We ran r²SCAN on Cu<sub>2</sub>AuAl [I4/mmm] (remark: metallic, and in good metals electrons carry most of the heat) and found that its ratio of bulk modulus to shear modulus is 3.84, its longitudinal sound velocity is 4.39 km s⁻¹, its S-wave velocity V<sub>S</sub> is 1.93 km s⁻¹, its mean sound velocity v<sub>m</sub> is 2.18 km s⁻¹, its θ<sub>D</sub> is 272 K and its theoretical minimum κ<sub>L</sub> is 0.81 W m-1 K-1.
When Sr3In4Al2 [C2/m] is calculated with r²SCAN (remark: metallic, and in good metals electrons carry most of the heat), the ratio of bulk modulus to shear modulus is 1.43, the longitudinal sound velocity is 3.94 km s⁻¹, the S-wave velocity V<sub>S</sub> is 2.37 km s⁻¹, the mean sound velocity v<sub>m</sub> is 2.62 km s⁻¹, the θ<sub>D</sub> is 254 K and the theoretical minimum κ<sub>L</sub> is 0.51 W m-1 K-1.
When 8H-zinc(II) sulfide [P6<sub>3</sub>mc] is calculated with r²SCAN, the ratio of bulk modulus to shear modulus is 2.19, the longitudinal sound velocity is 5.52 km s⁻¹, the S-wave velocity V<sub>S</sub> is 2.94 km s⁻¹, the mean sound velocity v<sub>m</sub> is 3.28 km s⁻¹, the θ<sub>D</sub> is 363 K and the theoretical minimum κ<sub>L</sub> is 0.87 W m-1 K-1. Experiment gives ZnS (F-43m) a transverse speed of sound of 2.776 km/s (295 K, Voigt-Reuss-Hill average of measured elastic constants). Experiment gives ZnS (zinc blende, F-43m) a Debye temperature of 329 K (from elastic constants). Experiment gives ZnS (β, F-43m) a longitudinal speed of sound of 5.51 km/s.
When AgCd<sub>2</sub>GaS<sub>4</sub> [I-42m] is calculated with r²SCAN, the ratio of bulk modulus to shear modulus is 3.39, the longitudinal sound velocity is 4.34 km s⁻¹, the S-wave velocity V<sub>S</sub> is 2.00 km s⁻¹, the mean sound velocity v<sub>m</sub> is 2.25 km s⁻¹, the θ<sub>D</sub> is 234 K and the theoretical minimum κ<sub>L</sub> is 0.57 W m-1 K-1.
We ran r²SCAN on Ti6SnBi [Pm-3] (remark: metallic, and in good metals electrons carry most of the heat) and found that its ratio of bulk modulus to shear modulus is 1.90, its longitudinal sound velocity is 5.16 km s⁻¹, its S-wave velocity V<sub>S</sub> is 2.87 km s⁻¹, its mean sound velocity v<sub>m</sub> is 3.20 km s⁻¹, its θ<sub>D</sub> is 359 K and its theoretical minimum κ<sub>L</sub> is 0.87 W m-1 K-1.
We ran r²SCAN on GdNiC2 [Amm2] (remark: metallic, and in good metals electrons carry most of the heat) and found that its ratio of bulk modulus to shear modulus is 1.61, its longitudinal sound velocity is 6.07 km s⁻¹, its S-wave velocity V<sub>S</sub> is 3.54 km s⁻¹, its mean sound velocity v<sub>m</sub> is 3.92 km s⁻¹, its θ<sub>D</sub> is 504 K and its theoretical minimum κ<sub>L</sub> is 1.4 W m-1 K-1.
When ZrTi<sub>2</sub>Co [Cmcm] is calculated with r²SCAN (remark: metallic, and in good metals electrons carry most of the heat), the ratio of bulk modulus to shear modulus is 3.08, the longitudinal sound velocity is 5.44 km s⁻¹, the S-wave velocity V<sub>S</sub> is 2.59 km s⁻¹, the mean sound velocity v<sub>m</sub> is 2.92 km s⁻¹, the θ<sub>D</sub> is 339 K and the theoretical minimum κ<sub>L</sub> is 0.90 W m-1 K-1.
When silver bichromate [C2/m] is calculated with r²SCAN, the ratio of bulk modulus to shear modulus is 3.36, the longitudinal sound velocity is 4.05 km s⁻¹, the S-wave velocity V<sub>S</sub> is 1.87 km s⁻¹, the mean sound velocity v<sub>m</sub> is 2.11 km s⁻¹, the θ<sub>D</sub> is 258 K and the theoretical minimum κ<sub>L</sub> is 0.73 W m-1 K-1.
We ran r²SCAN on NiZrS<sub>2</sub> [Pnma] and found that its ratio of bulk modulus to shear modulus is 1.86, its longitudinal sound velocity is 5.91 km s⁻¹, its S-wave velocity V<sub>S</sub> is 3.31 km s⁻¹, its mean sound velocity v<sub>m</sub> is 3.68 km s⁻¹, its θ<sub>D</sub> is 425 K and its theoretical minimum κ<sub>L</sub> is 1.0 W m-1 K-1.
When Cu<sub>2</sub>MgO<sub>4</sub> [I4<sub>1</sub>/a] is calculated with r²SCAN, the ratio of bulk modulus to shear modulus is 2.04, the longitudinal sound velocity is 6.70 km s⁻¹, the S-wave velocity V<sub>S</sub> is 3.65 km s⁻¹, the mean sound velocity v<sub>m</sub> is 4.07 km s⁻¹, the θ<sub>D</sub> is 570 K and the theoretical minimum κ<sub>L</sub> is 1.7 W m-1 K-1.
When Mg<sub>3</sub>Sc<sub>4</sub>S<sub>8</sub> [C2/m] is calculated with r²SCAN (remark: metallic, and in good metals electrons carry most of the heat), the ratio of bulk modulus to shear modulus is 1.47, the longitudinal sound velocity is 7.15 km s⁻¹, the S-wave velocity V<sub>S</sub> is 4.27 km s⁻¹, the mean sound velocity v<sub>m</sub> is 4.72 km s⁻¹, the θ<sub>D</sub> is 529 K and the theoretical minimum κ<sub>L</sub> is 1.2 W m-1 K-1.
When La<sub>3</sub>BO<sub>3</sub>N<sub>2</sub> [Pnma] is calculated with r²SCAN, the ratio of bulk modulus to shear modulus is 2.34, the longitudinal sound velocity is 5.70 km s⁻¹, the S-wave velocity V<sub>S</sub> is 2.97 km s⁻¹, the mean sound velocity v<sub>m</sub> is 3.32 km s⁻¹, the θ<sub>D</sub> is 406 K and the theoretical minimum κ<sub>L</sub> is 1.1 W m-1 K-1.